DFT results

* ordered Mg0.5Zn0.5O (space group Cmmm, orthorhombic), +1.6% equibiaxial strain in (001), other strain components zero: vdW-DF-cx+U computed Eg^dir 2.355 eV [lab value: Mg0.5Zn0.5O (alloy, P63mc): band gap = 4.5 eV (film)]
* indium monosulfide (space group Fm-3m, cubic): SCAN elastic stiffness coefficient c44 17.90 GPa
* Ca3BN3 (space group P4/mmm, tetragonal), uniaxial strain ∥ [100]: +2.25%: DFT (LDA) (remark: doubtful) directional harmonic mean hole mass ⟨1/mh*⟩⁻¹ 0.608 m_0
* ordered AlP0.5Sb0.5 (space group R3m, rhombohedral), under an applied pressure of 2 GPa: GW (G0W0@PBEsol) computed band gap 1.01 eV